| formula | symmetry | case | theory | remark | result | experimental value |
|---|---|---|---|---|---|---|
| TiTaMnNi | F-43m, no. 216 | (001) biaxial strain, ε_∥ = +1%, ε_⊥ = 0 | GGA-PBEsol | - | lowest optical phonon at the zone centre (negative if imaginary) 165.7 cm⁻¹ | - |
| MgCuP | P4/nmm | - | PET-OMAD-S (machine-learned potential) | - | shear modulus (Hill average) 50.87 GPa; Young's modulus (Hill average) 129.1 GPa; energy relative to the F-43m structure -76.26 meV/atom; Poisson's ratio (Hill average) 0.269; longitudinal speed of sound in a polycrystal 6.011 km/s; transverse speed of sound in a polycrystal 3.378 km/s | - |
| HfTiRuPtSb2 | Cc, no. 9 | uniaxial [010] strain of +1.6% | rev-vdW-DF2 | - | calculated band gap 0.89 eV | - |
| Be2Si2P3Sb | C2, no. 5 | - | r²SCAN | - | lowest optical phonon at the zone centre (negative if imaginary) 142.2 cm⁻¹ | - |
| HfSi2Ge3N8 | C2/m, no. 12 | - | GGA-PBEsol | doubtful | static dielectric constant 23.4 | - |
| KTiF5 | Immm, no. 71 | - | r²SCAN | - | formation energy -3.56 eV per atom | - |
| GaAl2P2Sb | I-4m2, no. 119 | (001) in-plane biaxial strain of +2% | GGA-PBEsol | - | calculated band gap 0.86 eV | - |
| LiAlSe2 (lithium aluminum selenide) | I-42d, no. 122 | - | LDA | - | calculated band gap 2.85 eV | LiAlSe2 (Pna21): band gap 3.6 eV (powder, optical band gap) |
| RbNaZn2Sb2 | P-3m1, no. 164 | - | GGA-PBEsol | - | elastic Debye temperature 223.3 K | - |
| CdHg3STe3 | Amm2, no. 38 | - | PET-OMAD-S (machine-learned potential) | - | formation energy -0.20 eV per atom | - |
| WV3C4 | Pmm2, no. 25 | - | AM05 | - | density of states within about 0.2 eV of the Fermi level 0.922 states/eV per atom | - |
| LaScC | Pmmn, no. 59 | - | PET-OMat-S (machine-learned potential) | - | lowest optical phonon at the zone centre (negative if imaginary) 54.88 cm⁻¹ | - |
| BaNiZnCl6 | P312, no. 149 | - | HSE | - | magnetic moment 0.22 μB per atom | - |
| RbCuS | I4/mmm, no. 139 | - | r²SCAN | without LO-TO splitting | highest zone-center phonon 414 cm⁻¹ | - |
| BaRh3Ge2 | P6/mmm, no. 191 | - | SOGGA | - | formation energy -0.70 eV per atom | - |
| K2MnCl4Br2 | I4/mmm | +2.4% biaxial strain in the (001) plane | LDA | - | lowest optical phonon at the zone centre (negative if imaginary) -26.43 cm⁻¹ | - |
| LiCa2AgCl6 | R3, no. 146 | - | r²SCAN+D4 | - | static dielectric constant 8.0 | - |
| La2Zr2O7 | C2/m | - | GGA-PBEsol | - | volume 17.9 Å³ per atom | La2Zr2O7 (Fd-3m): volume 14.26 Å³/atom (diffraction) |
| Pb3C2Ge | Cm, no. 8 | - | PET-MAD-S 1.6 (machine-learned potential) | - | volume 22.6 Å³ per atom | - |
| TaMo3 | Immm | +4.5% shear strain between [010] and [001] | GGA-PBEsol | - | lowest optical phonon at the zone centre (negative if imaginary) 164.8 cm⁻¹ | - |
| Sn2PbSi | P3m1, no. 156 | - | BEEF-vdW | - | volume 34.6 Å³ per atom | - |
| W2Ti2Te5Se3 | Pm, no. 6 | - | SevenNet-l3i5 (machine-learned potential) | doubtful: it includes the strain energy of another functional's geometry | formation energy -0.54 eV per atom | - |
| Ba2Ag5LaSe5S | Cm, no. 8 | (010) biaxial strain, ε_∥ = +1%, ε_⊥ = 0 | GGA-PBEsol | without LO-TO splitting | highest zone-center phonon 225 cm⁻¹ | - |
| BeMgCd2Te4 | P-42m, no. 111 | (001) in-plane biaxial strain of +0.8% | r²SCAN | without LO-TO splitting | highest zone-center phonon 385 cm⁻¹ | - |